DFT results

Calculations on the (213̄0) surface plane of Zr₆NiAl₂ (P6̄2m, No. 189) (non-spin-polarized) with r2SCAN yield a surface energy of 1.89 J/m².

Calculations on CuSbSe (C2/m, No. 12) with r2SCAN+rVV10 yield a shear modulus of 11 GPa and a Young's modulus of 30 GPa.

With r2SCAN+U, we obtain for Y₂Mo₄O₁₅ (P2₁/c, No. 14) a bulk modulus of 47 GPa.

With r2SCAN+rVV10, we obtain for CaGeSe2 (P4/mmm) (no spin) a formation energy of -1.22 eV per atom.

With HSE06, we obtain for PbYCuS₃ (Pnma, No. 62) a theoretical least direct gap of 2.49 eV and a theoretical band gap with spin-orbit coupling of 2.09 eV.

With r2SCAN+rVV10, we obtain for NbRhGe (Pnma, No. 62) a shear modulus of 102 GPa and a Young's modulus of 267 GPa.

Calculations on Mg₁₅RuSi₁₆O₄₈ (Cm, No. 8) with r2SCAN yield a density of 4.25 g/cm³, an energy above competing phases of 275 meV/atom and a cohesive energy of 5.78 eV/atom.

With r2SCAN, we obtain for CaMg₅ (P6̄2m, No. 189) an elongation of the equilibrium shape of 1.02, a flatness of the equilibrium shape of 1, a share of the equilibrium shape on its main form of face of 42 %, a mean surface energy of the equilibrium shape of 0.70 J/m², a formation energy of a 5 nm particle of 0.117 eV per atom and a sphericity of the equilibrium shape of 0.96.

Calculations on ScRuGa₃ (Pm3̄m, No. 221) with r2SCAN yield a formation energy of -0.61 eV per atom.

Calculations on Bi₂MnTe₄ (R3̄m, No. 166) with r2SCAN+rVV10 yield a magnetic moment of 0.00 μB per atom.

With r2SCAN, we obtain for BaCu4Ge2 (R-3m) a shear modulus of 31 GPa and a Young's modulus of 83 GPa.

With r2SCAN, we obtain for Bi₃ZrGe₆O₁₈ (P3, No. 143) a volume of 14.6 Å³ per atom.

With r2SCAN, we obtain for CaCo₂B₂ (I4/mmm, No. 139) (elements: metals) an energy of the cheapest swap of two unlike atoms of 3.96 eV.

With r2SCAN+rVV10, we obtain for Cu8GeS6 (Pmn21) a magnetic moment of 0.00 μB per atom.

With derived from HSE06, and from the study of self-trapping (r2SCAN, with the carrier's self-interaction removed), with any spin-orbit correction, we obtain for AlSbO4 (C2/m) a theoretical band gap, with any spin-orbit shift, less the depth of the self-trapped hole's level of 1.74 eV.

With r2SCAN, we obtain for La₂Mn₃ZnGe₄ (P4̄m2, No. 115) a magnetic moment of 0.00 μB per atom.

With r2SCAN+U, we obtain for V9O17 (P-1) a bulk modulus of 214 GPa.

With r2SCAN+rVV10, we obtain for A15 Nb₃Sn (Pm3̄n, No. 223) a formation energy of -0.25 eV per atom. Experiment gives NbSn0.3333 (alloy, Pm-3n) a formation enthalpy of -21.59 kJ/mol (298 K, Knudsen effusion mass spectrometry at high temperature).

Calculations on Ba₃Lu₂O₆ (Cmce, No. 64) with r2SCAN yield a density of 7.20 g/cm³, an energy above competing phases of 16 meV/atom and a cohesive energy of 6.16 eV/atom.

Calculations on cubic In₂O₃ with r2SCAN yield a bulk modulus of 169 GPa. Measurements on it find a bulk modulus of 184 GPa (powder, synchrotron XRD in diamond anvil cell at room temperature).

With the study of doping limits (r2SCAN, against HSE06's band edges), we obtain for monoclinic Ag₂Mo₂O₇ a n-type doping limit below the conduction-band bottom of 1.22 eV and a p-type doping limit above the valence-band top of 0.79 eV.

With r2SCAN, we obtain for Sm₂RhGe₃ (P6/mmm, No. 191) (elements: metals) an energy of the cheapest swap of two unlike atoms of 0.95 eV.

Calculations on CuPt-ordered GaAlAs₂ (R3m, No. 160) with PBEsol yield a density of 4.50 g/cm³ and an energy above competing phases of 3 meV/atom.

With r2SCAN, we obtain for Bi15Sc16TaS48 (R3) (remark: the magnetic order is undecided) a largest atomic moment of 0.88 μB, a magnetisation of 0.01 T and a lead of parallel spins over the best other order of 0.0 meV per magnetic atom.

With r2SCAN+rVV10, we obtain for Cu2HgSiTe3Se (Cm) a bulk modulus of 59 GPa.

With r2SCAN+rVV10, we obtain for Sn3As2Te6 (R-3m) a theoretical band gap of 0.07 eV.

With r2SCAN, we obtain for the (100) surface plane of Ti₃AlC (Pm3̄m, No. 221) an adsorption energy of whole H2 in r2SCAN of -0.42 eV.

With r2SCAN, we obtain for ZrTaCo₄ (F4̄3m, No. 216) a magnetic moment of 0.83 μB per atom.

With the study of doping limits (r2SCAN+rVV10, against HSE06's band edges), we obtain for Mg₃HgS₄ (I4̄2m, No. 121) a p-type doping limit above the valence-band top of 0.57 eV and a n-type doping limit below the conduction-band bottom of 0.20 eV.

Calculations on the (303̄1) surface plane of ThAl₃ (P6₃/mmc, No. 194) with r2SCAN yield a surface energy of 1.30 J/m².

With r2SCAN+rVV10, we obtain for the (001) surface plane of AgHg₂GaSe₄ (I4̄2m, No. 121) a surface energy of 0.26 J/m².

With r2SCAN, we obtain for Ca₃Ga₃Si₂ (Cmcm, No. 63) a density of 3.68 g/cm³, an energy above competing phases of 106 meV/atom, a cohesive energy of 3.49 eV/atom and a states at Fermi level of 0.38 per eV per atom.